Crystal & Space group & Case & measured & Theory & Remark & Result \\
\hline
α-tin & Fd$\bar{3}$m, cubic & pressurized to 3 GPa & Sn (diamond cubic (alpha-Sn), Fd-3m): highest zone-centre phonon 198 cm⁻¹ (film, 300 K, Raman spectroscopy) & optB88-vdW & without LO-TO splitting & highest phonon wavenumber at q = 0 (without LO–TO splitting) 194 cm⁻¹ \\
Cs$_{2}$FCl & R$\bar{3}$m, rhombohedral & - & - & vdW-DF-cx & - & computed smallest valence-to-conduction band gap at the same k-point 5.358 eV \\
WSTe & P$\bar{3}$m1, trigonal & ordering with P$\bar{3}$m1 symmetry, 15% of pairs unlike & - & PBE+D3(BJ) & - & ρ 9.244 g cm⁻³; average nearest-neighbor distance 2.572 angstrom; lattice parameter along the a axis 3.313 angstrom; unit-cell edge length c 25.97 angstrom \\
GaScMgO$_{4}$ & R3m, rhombohedral & +0.5% [0001] uniaxial strain & - & GGA-PBEsol & - & cell volume per atom 11.3 Å3/atom \\
SiGe$_{7}$ & Pmm2, orthorhombic & - & - & PET-MAD-S 1.6 (machine-learned potential) & - & cell volume per atom 22.5 Å3/atom \\
AlCuPt & Imm2, orthorhombic & - & - & PET-OMat-S (machine-learned potential) & - & lowest ω$_{opt}$(Γ) (< 0 if imaginary) 119.6 cm⁻¹ \\
LiHg5O3F5 & R3m & - & - & SevenNet-0 (machine-learned potential) & without LO-TO splitting & highest phonon wavenumber at q = 0 (without LO–TO splitting) 458 cm⁻¹ \\
Ti$_{2}$SeS & P$\bar{6}$m2, hexagonal & - & - & GGA-PBE & - & density of electronic states g(E) within roughly 0.2 eV on either side of the Fermi level 0.548 states/eV per atom; avg. Fermi velocity v$_{F}$ 2.460 10⁵ m/s \\